When cubic BN is calculated with harmonic phonons in HSE06 (as a correction to r²SCAN's), the minimum Γ-point optical mode frequency with the HSE06 hybrid functional (imaginary modes negative) is 1082 1/cm, the HSE06 hybrid-functional frequency of the top Gamma-point mode excluding the LO shift is 1082 1/cm, the ω_min of primitive-cell-doubling phonons (HSE06, negative if imaginary) is 499 1/cm, the HSE06 imaginary soft-mode frequency (most negative value, 0 if none) is 0 1/cm, the maximum phonon frequency (HSE06) is 1335 1/cm and the average vibrational frequency calculated with the HSE06 hybrid functional is 876 1/cm. In experiments on BN (F-43m), the highest zone-centre phonon is 1056 cm⁻¹ (zinc blende (cubic), Raman scattering).
When SrO₂ in I4/mmm (element: Sr) is calculated with harmonic phonons in HSE06 (as a correction to r²SCAN's), the minimum Γ-point optical mode frequency with the HSE06 hybrid functional (imaginary modes negative) is 91 1/cm, the HSE06 hybrid-functional frequency of the top Gamma-point mode excluding the LO shift is 976 1/cm, the HSE06 frequency of the lowest cell-doubling zone-boundary mode (imaginary modes shown as negative) is -65 1/cm, the HSE06 imaginary soft-mode frequency (most negative value, 0 if none) is -65 1/cm and the maximum phonon frequency (HSE06) is 976 1/cm. Experimentally, it has a highest zone-centre phonon of 865 cm⁻¹ (powder, Raman).
We ran harmonic phonons in HSE06 (as a correction to r²SCAN's) on LiPaO3 in R3c (element: O) and found that its minimum Γ-point optical mode frequency with the HSE06 hybrid functional (imaginary modes negative) is 62 1/cm, its HSE06 hybrid-functional frequency of the top Gamma-point mode excluding the LO shift is 779 1/cm, its HSE06 frequency of the lowest cell-doubling zone-boundary mode (imaginary modes shown as negative) is -43 1/cm, its HSE06 imaginary soft-mode frequency (most negative value, 0 if none) is -43 1/cm and its maximum phonon frequency (HSE06) is 779 1/cm.
When PaNbO₅ in C2/m (element: O) is calculated with harmonic phonons in HSE06 (as a correction to r²SCAN's), the minimum Γ-point optical mode frequency with the HSE06 hybrid functional (imaginary modes negative) is 55 1/cm, the HSE06 hybrid-functional frequency of the top Gamma-point mode excluding the LO shift is 923 1/cm, the HSE06 frequency of the lowest cell-doubling zone-boundary mode (imaginary modes shown as negative) is 27 1/cm, the HSE06 imaginary soft-mode frequency (most negative value, 0 if none) is 0 1/cm, the maximum phonon frequency (HSE06) is 960 1/cm and the average vibrational frequency calculated with the HSE06 hybrid functional is 327 1/cm.
We ran harmonic phonons in HSE06 (as a correction to r²SCAN's) on calcium ferrite-type SrSc₂O₄ (element: Sr) and found that its minimum Γ-point optical mode frequency with the HSE06 hybrid functional (imaginary modes negative) is 89 1/cm, its HSE06 hybrid-functional frequency of the top Gamma-point mode excluding the LO shift is 654 1/cm, its HSE06 frequency of the lowest cell-doubling zone-boundary mode (imaginary modes shown as negative) is 60 1/cm, its HSE06 imaginary soft-mode frequency (most negative value, 0 if none) is 0 1/cm, its maximum phonon frequency (HSE06) is 672 1/cm and its average vibrational frequency calculated with the HSE06 hybrid functional is 334 1/cm.
We ran harmonic phonons in HSE06 (as a correction to r²SCAN's) on BeTaBO5 in P21/c and found that its minimum Γ-point optical mode frequency with the HSE06 hybrid functional (imaginary modes negative) is 95 1/cm, its HSE06 hybrid-functional frequency of the top Gamma-point mode excluding the LO shift is 1155 1/cm, its HSE06 frequency of the lowest cell-doubling zone-boundary mode (imaginary modes shown as negative) is 60 1/cm, its HSE06 imaginary soft-mode frequency (most negative value, 0 if none) is 0 1/cm, its maximum phonon frequency (HSE06) is 1229 1/cm and its average vibrational frequency calculated with the HSE06 hybrid functional is 574 1/cm.
When Sn(BF4)2 in Fm-3m is calculated with harmonic phonons in HSE06+D3 (as a correction to r²SCAN+rVV10's), the minimum Γ-point optical mode frequency with the HSE06 hybrid functional (imaginary modes negative) is -52 1/cm, the HSE06 hybrid-functional frequency of the top Gamma-point mode excluding the LO shift is 1047 1/cm, the HSE06 frequency of the lowest cell-doubling zone-boundary mode (imaginary modes shown as negative) is -62 1/cm, the HSE06 imaginary soft-mode frequency (most negative value, 0 if none) is -62 1/cm and the maximum phonon frequency (HSE06) is 1174 1/cm.
When TeO2 in P3221 (element: O) is calculated with harmonic phonons in HSE06 (as a correction to r²SCAN's), the minimum Γ-point optical mode frequency with the HSE06 hybrid functional (imaginary modes negative) is 113 1/cm, the HSE06 hybrid-functional frequency of the top Gamma-point mode excluding the LO shift is 803 1/cm, the HSE06 frequency of the lowest cell-doubling zone-boundary mode (imaginary modes shown as negative) is 34 1/cm, the HSE06 imaginary soft-mode frequency (most negative value, 0 if none) is 0 1/cm, the maximum phonon frequency (HSE06) is 817 1/cm and the average vibrational frequency calculated with the HSE06 hybrid functional is 342 1/cm. Measurements on TeO2 (alpha-TeO2 tetragonal, P41212) find a highest zone-centre phonon of 784 cm⁻¹ (single crystal, polarized Raman).
We ran harmonic phonons in HSE06 (as a correction to r²SCAN's) on hafnon (HfSiO₄) and found that its minimum Γ-point optical mode frequency with the HSE06 hybrid functional (imaginary modes negative) is 150 1/cm, its HSE06 hybrid-functional frequency of the top Gamma-point mode excluding the LO shift is 1030 1/cm, its HSE06 frequency of the lowest cell-doubling zone-boundary mode (imaginary modes shown as negative) is 83 1/cm, its HSE06 imaginary soft-mode frequency (most negative value, 0 if none) is 0 1/cm, its maximum phonon frequency (HSE06) is 1125 1/cm and its average vibrational frequency calculated with the HSE06 hybrid functional is 476 1/cm. Measurements on it find a highest zone-centre phonon of 1018 cm⁻¹ (Raman spectroscopy).
We ran harmonic phonons in HSE06 (as a correction to r²SCAN's) on Be3SiO5 in P-1 and found that its minimum Γ-point optical mode frequency with the HSE06 hybrid functional (imaginary modes negative) is 141 1/cm, its HSE06 hybrid-functional frequency of the top Gamma-point mode excluding the LO shift is 1116 1/cm, its HSE06 frequency of the lowest cell-doubling zone-boundary mode (imaginary modes shown as negative) is 64 1/cm, its HSE06 imaginary soft-mode frequency (most negative value, 0 if none) is 0 1/cm, its maximum phonon frequency (HSE06) is 1184 1/cm and its average vibrational frequency calculated with the HSE06 hybrid functional is 601 1/cm.
We ran harmonic phonons in HSE06 (as a correction to r²SCAN's) on CuSc₃O₅ in C2/c (element: Cu) and found that its minimum Γ-point optical mode frequency with the HSE06 hybrid functional (imaginary modes negative) is 90 1/cm, its HSE06 hybrid-functional frequency of the top Gamma-point mode excluding the LO shift is 643 1/cm, its HSE06 frequency of the lowest cell-doubling zone-boundary mode (imaginary modes shown as negative) is 61 1/cm, its HSE06 imaginary soft-mode frequency (most negative value, 0 if none) is 0 1/cm, its maximum phonon frequency (HSE06) is 698 1/cm and its average vibrational frequency calculated with the HSE06 hybrid functional is 352 1/cm.
When AcNbO₄ in I4₁/a (element: O) is calculated with harmonic phonons in HSE06 (as a correction to r²SCAN's), the minimum Γ-point optical mode frequency with the HSE06 hybrid functional (imaginary modes negative) is 84 1/cm, the HSE06 hybrid-functional frequency of the top Gamma-point mode excluding the LO shift is 835 1/cm, the HSE06 frequency of the lowest cell-doubling zone-boundary mode (imaginary modes shown as negative) is 50 1/cm, the HSE06 imaginary soft-mode frequency (most negative value, 0 if none) is 0 1/cm, the maximum phonon frequency (HSE06) is 842 1/cm and the average vibrational frequency calculated with the HSE06 hybrid functional is 334 1/cm.
We ran harmonic phonons in HSE06 (as a correction to r²SCAN's) on Cu₃VTeS₃ in R3m (element: Cu) and found that its minimum Γ-point optical mode frequency with the HSE06 hybrid functional (imaginary modes negative) is 77 1/cm, its HSE06 hybrid-functional frequency of the top Gamma-point mode excluding the LO shift is 457 1/cm, its HSE06 frequency of the lowest cell-doubling zone-boundary mode (imaginary modes shown as negative) is 41 1/cm, its HSE06 imaginary soft-mode frequency (most negative value, 0 if none) is 0 1/cm, its maximum phonon frequency (HSE06) is 470 1/cm and its average vibrational frequency calculated with the HSE06 hybrid functional is 210 1/cm.
When OsPtP₄ in P2₁ (element: Pt) is calculated with harmonic phonons in HSE06 (as a correction to r²SCAN's), the minimum Γ-point optical mode frequency with the HSE06 hybrid functional (imaginary modes negative) is 127 1/cm, the HSE06 hybrid-functional frequency of the top Gamma-point mode excluding the LO shift is 538 1/cm, the HSE06 frequency of the lowest cell-doubling zone-boundary mode (imaginary modes shown as negative) is 85 1/cm, the HSE06 imaginary soft-mode frequency (most negative value, 0 if none) is 0 1/cm, the maximum phonon frequency (HSE06) is 538 1/cm and the average vibrational frequency calculated with the HSE06 hybrid functional is 308 1/cm.
We ran harmonic phonons in HSE06 (as a correction to r²SCAN's) on SrPd3O4 in Pm-3n (element: Sr) and found that its minimum Γ-point optical mode frequency with the HSE06 hybrid functional (imaginary modes negative) is 153 1/cm, its HSE06 hybrid-functional frequency of the top Gamma-point mode excluding the LO shift is 578 1/cm, its HSE06 frequency of the lowest cell-doubling zone-boundary mode (imaginary modes shown as negative) is 78 1/cm, its HSE06 imaginary soft-mode frequency (most negative value, 0 if none) is 0 1/cm, its maximum phonon frequency (HSE06) is 592 1/cm and its average vibrational frequency calculated with the HSE06 hybrid functional is 326 1/cm.
When PbZrO3 in R3m (element: Zr) is calculated with harmonic phonons in HSE06 (as a correction to r²SCAN's), the minimum Γ-point optical mode frequency with the HSE06 hybrid functional (imaginary modes negative) is 19 1/cm, the HSE06 hybrid-functional frequency of the top Gamma-point mode excluding the LO shift is 802 1/cm, the HSE06 frequency of the lowest cell-doubling zone-boundary mode (imaginary modes shown as negative) is 24 1/cm, the HSE06 imaginary soft-mode frequency (most negative value, 0 if none) is 0 1/cm, the maximum phonon frequency (HSE06) is 802 1/cm and the average vibrational frequency calculated with the HSE06 hybrid functional is 282 1/cm.
We ran harmonic phonons in HSE06 (as a correction to r²SCAN's) on β-HfB₂O₅ and found that its minimum Γ-point optical mode frequency with the HSE06 hybrid functional (imaginary modes negative) is 113 1/cm, its HSE06 hybrid-functional frequency of the top Gamma-point mode excluding the LO shift is 1175 1/cm, its HSE06 frequency of the lowest cell-doubling zone-boundary mode (imaginary modes shown as negative) is 75 1/cm, its HSE06 imaginary soft-mode frequency (most negative value, 0 if none) is 0 1/cm, its maximum phonon frequency (HSE06) is 1337 1/cm and its average vibrational frequency calculated with the HSE06 hybrid functional is 609 1/cm.
We ran harmonic phonons in HSE06 (with PBEsol+U's Born charges) on Ba4SrFeSb2O12 in Aea2 (element: Sr) and found that its minimum Γ-point optical mode frequency with the HSE06 hybrid functional (imaginary modes negative) is -31 1/cm, its HSE06 hybrid-functional frequency of the top Gamma-point mode excluding the LO shift is 764 1/cm, its HSE06 frequency of the lowest cell-doubling zone-boundary mode (imaginary modes shown as negative) is 37 1/cm, its HSE06 imaginary soft-mode frequency (most negative value, 0 if none) is -31 1/cm and its maximum phonon frequency (HSE06) is 808 1/cm.
We ran harmonic phonons in HSE06 (as a correction to r²SCAN's) on MgS₂ in Pa3̄ and found that its minimum Γ-point optical mode frequency with the HSE06 hybrid functional (imaginary modes negative) is 125 1/cm, its HSE06 hybrid-functional frequency of the top Gamma-point mode excluding the LO shift is 521 1/cm, its ω_min of primitive-cell-doubling phonons (HSE06, negative if imaginary) is 93 1/cm, its HSE06 imaginary soft-mode frequency (most negative value, 0 if none) is 0 1/cm, its maximum phonon frequency (HSE06) is 521 1/cm and its average vibrational frequency calculated with the HSE06 hybrid functional is 252 1/cm.
We ran harmonic phonons in HSE06 (with PBEsol+U's Born charges) on SrCu₃O₄ in Pm3̄n (element: Sr) and found that its minimum Γ-point optical mode frequency with the HSE06 hybrid functional (imaginary modes negative) is 157 1/cm, its HSE06 hybrid-functional frequency of the top Gamma-point mode excluding the LO shift is 554 1/cm, its HSE06 frequency of the lowest cell-doubling zone-boundary mode (imaginary modes shown as negative) is 86 1/cm, its HSE06 imaginary soft-mode frequency (most negative value, 0 if none) is 0 1/cm, its maximum phonon frequency (HSE06) is 556 1/cm and its average vibrational frequency calculated with the HSE06 hybrid functional is 306 1/cm.